Computed values

At the revTPSS level, beta-NaBH4 (space group P4_2/nmc) shows a volume of 9 Å³ per atom. At the BEEF-vdW level, YNiGe3 (space group Cmmm) shows a volume of 19 Å³ per atom. At the RPBE level, CdCl2-type CoCl2 (remark: it relaxed far from the starting structure) shows a volume of 27 Å³ per atom. Experimentally, it has a volume of 21.09 Å³/atom (diffraction). According to r²SCAN+D3, BaMn2As2 (space group I4/mmm) has a volume of 23 Å³ per atom. At the LDA level, mullite-type Bi2Fe4O9 shows a volume of 12 Å³ per atom. In experiments on Bi2Fe4O9 (Pbam), the volume is 13.43 Å³/atom (diffraction). According to HSE06, orthorhombic YF3 (space group Pnma) has a volume of 12 Å³ per atom. Measurements on it find a volume of 11.96 Å³/atom (diffraction). According to r²SCAN-L, Co3S4 (space group Fd-3m) has a volume of 15 Å³ per atom. Experiment gives it a volume of 14.91 Å³/atom (diffraction). According to vdW-DF-cx, Ga2SnGeS6 (space group Fdd2) has a volume of 23 Å³ per atom. As measured, it has a volume of 23.79 Å³/atom (298 K, diffraction). According to revTPSS, CdSc2S4 thiospinel has a volume of 22 Å³ per atom. At the PBE+D3 level, SmAlO3 (space group Pnma) shows a volume of 11 Å³ per atom. As measured, it has a volume of 10.46 Å³/atom (diffraction). According to AM05, CoP2 (space group P2_1/c) has a volume of 13 Å³ per atom. According to revPBE, InI (space group Cmcm) (remark: it relaxed far from the starting structure) has a volume of 63 Å³ per atom. Experiment gives it a volume of 37.20 Å³/atom (diffraction).